First-principles data

Task: estimate the rVV10 result for Fe2CrCSn (P4/mmm, #123) (+1% (001) biaxial strain).
Answer: net spin moment 0.8 μ_B/atom

Task: estimate the DD-r2SCANH result for TiSiO4 (titanium orthosilicate) (I41/a, #88) (+4.5% [110] uniaxial strain).
Answer: calculated min. direct gap 4.157 eV

Task: estimate the SevenNet-l3i5+D3(BJ) (machine-learned potential) result for BaMg2GaO4F (I4/mcm).
Answer: lowest ω_opt(Γ) (< 0 if imaginary) -135.2 cm^-1

Q: What does Stillinger-Weber (force field) give for HgTe (mercuric telluride) (P6422, #181)?
A: The mean atomic volume is 31 Å³ per atom.
As measured, HgTe (F-43m) has a volume of 33.50 Å³/atom (diffraction).

Task: estimate the r2SCAN+D3(BJ) result for C6H22Br4N2Sn (P-1) (at 1 GPa).
Answer: me* 1.02 mₑ

Task: estimate the r2SCAN result for YPd2Zn (Pmma, #51) (fixed YNi2Zn cell).
Answer: electronic density of states near the Fermi level (within about 0.2 eV) 0.455 states/eV per atom

Task: estimate the PBEsol result for ZrNbVN3 (Imm2) (-1.6% biaxial strain in the (001) plane).
Answer: first-shell N bond distance (max.) 2.268 angstrom and ε⊥ (normal to the (001) plane) 1.577 %

Q: What does PET-OMat-S (machine-learned potential) give for Nb4CrFe3 (P4/mmm, #123)?
A: The shear modulus (VRH average) is 55.17 GPa, the Young's modulus (Voigt–Reuss–Hill average) is 150.8 GPa, the elastic constant C11 is 274.3 GPa, the elastic constant C12 is 152.0 GPa, the elastic constant C13 is 145.3 GPa and the elastic constant C33 is 269.2 GPa.

Q: What does MACE-MPA-0 (machine-learned potential) give for Cu4NiSn (C2, #5)?
A: The shear modulus (VRH average) is 39.72 GPa, the Young's modulus (Voigt–Reuss–Hill average) is 107.9 GPa, the Poisson's ratio νH in the Hill approximation is 0.358, the vL (polycrystal) is 4.474 km/s, the polycrystalline transverse sound velocity is 2.106 km/s and the θD from elastic constants is 297.6 K.

Task: estimate the r2SCAN-L result for HfSiO4 (I41/amd) (+1% biaxial strain in the (001) plane, other dimensions held).
Answer: calculated bandgap 5.5 eV
Measurements on unstrained HfSiO4 (amorphous) find a band gap of 6.0 eV.

Task: estimate the SOGGA result for TaSi6C3Ge4 (R3m, #160).
Answer: electronic density of states near the Fermi level (within about 0.4 eV) 0.239 states/eV per atom

Q: What does r2SCAN give for Ge6SnSi3C6 (Pm)?
A: The mean atomic volume is 14 Å³ per atom.